Simulation summary

According to GFN1-xTB (tight binding), PbTi3O7 (space group P21/m) (-2% uniaxial strain along [100]) has an elastic strain energy of 2.223 meV/atom and a stress along the uniaxial loading direction (positive for tension) of -3.362 GPa.

According to r2SCAN, bcc nickel has a density of states within about 0.2 eV of the Fermi energy of 1.383 states/eV per atom, a mean Fermi speed of 3.102 10⁵ m/s, a spin polarization near EF of -79.15 % and a highest spin magnetic moment among all atomic sites of 0.663 Bohr magnetons. In the lab, Ni (Fm-3m) shows an ordered moment of 0.62 μB (for Ni, neutron scattering).